{"formula": "Au2HgSiS2Se2", "sg": "Fmm2", "xc": "HSE06", "average volume per atom [Å3/atom]": 23.7}
{"formula": "AlGe2Sb", "sg": "I-42d, #122", "xc": "HSE06", "formation energy from the elements [eV atom⁻¹]": 0.01}
{"formula": "HfSnO4", "sg": "I-4m2", "case": "+1.6% biaxial strain in the (110) plane, other dimensions held", "xc": "M08-SO", "theoretical Eg (direct) [eV]": 7.838}
{"formula": "ScNbO4", "sg": "C2/m, #12", "xc": "r2SCAN", "mean Sc-site bond distance (CN = 6) [Å]": 2.114}
{"formula": "LaAu2Al", "sg": "R-3m, #166", "xc": "HSE06", "formation energy from the elements [eV atom⁻¹]": -0.73}
{"formula": "Hg2MnZnS2Se2", "sg": "P1, #1", "case": "(001) plane strained biaxially by -1.5%", "xc": "r2SCAN", "largest Zn–ligand distance in the first coordination shell [Å]": 2.454, "out-of-plane strain ε⊥ for the (001) orientation [%]": 1.245}
{"formula": "Mg2ScWSO5", "sg": "P1, #1", "xc": "r2SCAN+D3(BJ)-ATM", "mean density of states in a window of roughly ±0.4 eV centred on EF [states/eV per atom]": 0.386, "ΔH_mix relative to Mg2ScWO6 (R3) and Mg2ScWS6 (R3) [meV atom⁻¹]": 78.81}
{"formula": "Co3Ge", "sg": "Pm-3m, #221", "xc": "HSE06", "net magnetization [μB per atom]": 1.29}
{"formula": "InAl2", "sg": "I4/mmm, #139", "xc": "PBEsol", "remark": "doubtful", "mean Fermi velocity ⟨vF⟩ [10⁵ m/s]": 11.46}
{"formula": "LaGaTe2", "sg": "Pmc21", "xc": "PET-OMat-S (machine-learned potential)", "Hill-averaged shear modulus GH [GPa]": 28.65, "Young's modulus (Voigt–Reuss–Hill average) [GPa]": 71.23, "maximum zone-centre vibrational frequency of the computational cell [cm⁻¹]": 177.6, "Poisson's ratio (Voigt–Reuss–Hill average)": 0.243, "isotropic aggregate VP [km/s]": 3.618, "polycrystalline shear wave velocity [km/s]": 2.108}
{"formula": "Nb3WNi2Al6", "sg": "R3m, #160", "xc": "r2SCAN", "mean density of states in a window of roughly ±0.4 eV centred on EF [states/eV per atom]": 0.435, "maximum zone-centre vibrational frequency of the computational cell [cm⁻¹]": 558.5, "ΔH_mix relative to W2NiAl3 (R-3m) and Nb2NiAl3 (R-3m) [meV atom⁻¹]": -13.05}
{"formula": "Mg2Cd3S5", "sg": "R3m", "case": "at 1 GPa", "xc": "DD-r2SCANH", "theoretical electronic band gap [eV]": 3.47}
{"formula": "GaIn4As3Sb2", "sg": "R3m, #160", "xc": "r2SCAN", "formation energy from the elements [eV atom⁻¹]": -0.31}
{"formula": "MnFeZn4", "sg": "P4/mmm, #123", "case": "uniaxially strained by +1.6% along [100], zero transverse strain", "xc": "PET-OMat-S (machine-learned potential)", "lowest optical phonon frequency at Γ (imaginary shown as negative) [cm⁻¹]": 64.68}
{"formula": "SnPbGe2CSi3", "sg": "Pm, #6", "xc": "optB88-vdW", "remark": "doubtful", "mean density of states in a window of roughly ±0.4 eV centred on EF [states/eV per atom]": 0.316}
{"formula": "La2NiAs2", "sg": "I4/mmm", "xc": "PBEsol", "average volume per atom [Å3/atom]": 25.4}
{"formula": "fergusonite LuNbO4", "sg": "C2/c, #15", "case": "(001) plane strained biaxially by -1%", "xc": "PBEsol", "average volume per atom [Å3/atom]": 11.6}
{"formula": "CdSiPBi", "sg": "I212121, #24", "xc": "BEEF-vdW", "average volume per atom [Å3/atom]": 27.9}
{"formula": "ScZr2ZnCu2Al3", "sg": "Amm2, #38", "xc": "PET-OMAD-S (machine-learned potential)", "remark": "without LO-TO splitting", "top zone-centre optical mode [cm⁻¹]": 310}
{"formula": "SrTa2O6", "sg": "P-31m, #162", "xc": "PET-OMAD-S (machine-learned potential)", "B0 [GPa]": 98}
{"formula": "WTiSi2", "sg": "P21/m, #11", "xc": "optB88-vdW", "formation energy from the elements [eV atom⁻¹]": -0.29}
{"formula": "Zn4SSe3", "sg": "P-43m", "xc": "PBEsol", "remark": "without LO-TO splitting", "top zone-centre optical mode [cm⁻¹]": 287}
{"formula": "Ba2MnTeO6", "sg": "Fm-3m, #225", "xc": "vdW-DF2", "remark": "not the ground state", "lowest optical phonon frequency at Γ (imaginary shown as negative) [cm⁻¹]": 89.97}
{"formula": "LaYCN2O2", "sg": "P3m1, #156", "xc": "PBEsol", "elastic modulus C33 [GPa]": 205.2, "elastic modulus C44 [GPa]": 10.77, "Poisson's ratio (Voigt–Reuss–Hill average)": 0.399, "isotropic aggregate VP [km/s]": 5.612, "polycrystalline shear wave velocity [km/s]": 2.305, "Debye temperature ΘD from the average sound velocity [K]": 315.1}
{"formula": "Ti2CS", "sg": "R3m, #160", "xc": "SCAN", "formation energy from the elements [eV atom⁻¹]": -1.40}
{"formula": "InBi", "sg": "P4/nmm, #129", "xc": "HSEsol", "average volume per atom [Å3/atom]": 29.4, "experimental value": "volume 29.88 Å³/atom (diffraction)"}
{"formula": "NbAl5", "sg": "Amm2, #38", "xc": "PBEsol", "lowest optical phonon frequency at Γ (imaginary shown as negative) [cm⁻¹]": 107.2}
{"formula": "B2Al4P5As", "sg": "P3m1, #156", "xc": "HSE06", "formation energy from the elements [eV atom⁻¹]": -0.34}
{"formula": "In2GaAl3Sb6", "sg": "P31m", "xc": "SevenNet-l3i5 (machine-learned potential)", "average volume per atom [Å3/atom]": 32.0}
{"formula": "Nb4Ni4SiGe3", "sg": "I4mm, #107", "case": "uniaxially strained by +1.5% along [110], zero transverse strain", "xc": "HSE06", "theoretical electronic band gap [eV]": 0.00}
{"formula": "RbKLi2Se2", "sg": "P4mm", "xc": "r2SCAN", "theoretical electronic band gap [eV]": 3.03}
{"formula": "Ba4Zn3CdSn4", "sg": "Imm2, #44", "xc": "r2SCAN", "average volume per atom [Å3/atom]": 32.4}